Computed values

Formula & Space group & System & Functional & Remark & Result & expt. \\
\hline
monoclinic W2NbS4Te2 & Cm, #8 & at 3 GPa & r²SCAN+rVV10 & - & computed band gap 0.00 eV & - \\
AlN & Fm-3m & -3% biaxial strain in the (110) plane & MEAM (force field) & - & V/N 8.1 Å³ per atom & unstrained AlN (P63mc): volume = 10.43 Å³/atom (diffraction) \\
orthorhombic SbNS2Cl6 & Immm, #71 & at 0.5 GPa & HISS & - & computed lowest direct bandgap 3.465 eV & - \\
rhombohedral In2GaNaCl6 & R-3, #148 & - & r²SCAN & - & electron effective mass m* 0.71 m_e & - \\
orthorhombic La2SeSCl2 & Pmn21, #31 & - & optB88-vdW & - & electron effective mass m* 0.76 m_e & - \\
orthorhombic W2C & Pnnm, #58 & - & r²SCAN & - & λ 0.798; electronic mean free path ℓ at 300 K 3.846 nm & - \\
hexagonal CaCsP & P-62m, #189 & - & optB88-vdW & - & formation energy per atom -0.41 eV atom⁻¹ & - \\
WRu3 & Pm-3m & - & GGA-PBEsol & - & density of electronic states g(E) within roughly 0.2 eV on either side of the Fermi level 0.867 states/eV per atom; avg. Fermi velocity v_F 5.044 10⁵ m/s; free-carrier plasma energy averaged over all directions 7.641 eV; direction-averaged ρλ 5.500 10⁻¹⁶ Ω m²; structural energy difference relative to the P63/mmc form 40.59 meV per atom & - \\
InAl2NP2 & P3m1 & at 16 GPa & rSCAN & - & V/N 16.4 Å³ per atom & - \\
LaCoP & I41md & - & optB88-vdW & - & V/N 19.0 Å³ per atom & - \\
monoclinic Au2Ba4AsP & P2/m, #10 & - & PET-MAD-S 1.6+D3(BJ) (machine-learned potential) & - & V/N 36.1 Å³ per atom & - \\
tetragonal ZnPt4MgSb & P4/mmm, #123 & - & GGA-PBEsol & - & density of electronic states g(E) within roughly 0.2 eV on either side of the Fermi level 0.291 states/eV per atom; VRH shear modulus G 60.71 GPa; Young's modulus (Voigt–Reuss–Hill average) 162.5 GPa; second-order elastic constant C11 230.0 GPa; second-order elastic constant C12 152.7 GPa; second-order elastic constant C13 132.8 GPa & - \\
tetragonal MnPtRhTa & I-4m2, #119 & - & GGA-PBEsol & - & crystallographic density D_x 15.43 g cm⁻³; avg. NN distance r_NN 2.725 angstrom; a 3.870 angstrom; unit cell dimension c 7.674 angstrom; average Pt-site bond length (12 nearest neighbors) 2.729 angstrom & - \\
tetragonal Sn2Ag2Ba & I4/mmm, #139 & - & PBEsol+D3(BJ) & - & density of electronic states g(E) within roughly 0.2 eV on either side of the Fermi level 0.342 states/eV per atom & - \\
anatase-type ZrO2 & - & - & N12 & - & computed band gap 4.07 eV & ZrO2 (phase not stated): band gap = 5.8 eV (gate oxide) \\
AlB2 & P6/mmm & +2.4% uniaxial strain along [11-20] & DFT-LDA & - & V/N 8.5 Å³ per atom & - \\
In4NAs3 & Cm & - & r²SCAN & - & highest Γ-point phonon frequency of the simulation cell 489.1 cm⁻¹ & - \\
A15 SnV3 & - & -1.5% uniaxial strain along [110] & HSE & - & V/N 14.8 Å³ per atom & unstrained SnV3 (Pm-3n): volume = 15.35 Å³/atom (diffraction) \\
RbZnCdBO3Cl2 & R3 & - & DFT-LDA & - & computed band gap 3.10 eV & - \\
chalcopyrite GaAgS2 & - & +2.4% uniaxial strain along [110] & HSE & without LO-TO splitting & highest Γ-point phonon frequency 361 cm⁻¹ & unstrained GaAgS2 (I-42d): highest zone-centre phonon = 368.3 cm⁻¹ (E(TO) mode) \\
CsCl-type MnNi & - & +1.5% uniaxial strain along [111] & r²SCAN-L & - & density of electronic states g(E) within roughly 0.2 eV on either side of the Fermi level 0.712 states/eV per atom; avg. Fermi velocity v_F 3.352 10⁵ m/s; spin polarization around the Fermi energy -56.09 %; maximum spin magnetic moment on a single atom 3.714 μ_B; strain energy per atom 4.237 meV per atom; longitudinal stress in uniaxial tension (+) or compression (−) 3.593 GPa & - \\
trigonal Cr2TiSiC4 & P3m1, #156 & - & HSE & - & second-order elastic constant C33 308.5 GPa; second-order elastic constant C44 69.52 GPa; ν_H 0.338; polycrystalline longitudinal elastic wave velocity v_l 8.524 km s⁻¹; transverse elastic wave velocity in the polycrystal 4.215 km s⁻¹; Debye temperature from elastic constants 639.5 K & - \\
tetragonal Ni2CaGe2 & I4/mmm, #139 & - & GGA-PBEsol & - & density of electronic states g(E) within roughly 0.2 eV on either side of the Fermi level 0.618 states/eV per atom; free-carrier plasma energy averaged over all directions 5.317 eV; Drude plasma frequency for light polarized in the basal plane 5.320 eV; ω_p ∥ c 5.310 eV; direction-averaged ρλ 9.527 10⁻¹⁶ Ω m²; in-plane ρλ product 8.819 10⁻¹⁶ Ω m² & - \\
Sc4PSb3 & Cmmm & - & PET-OMAD-S (machine-learned potential) & - & V/N 22.8 Å³ per atom & - \\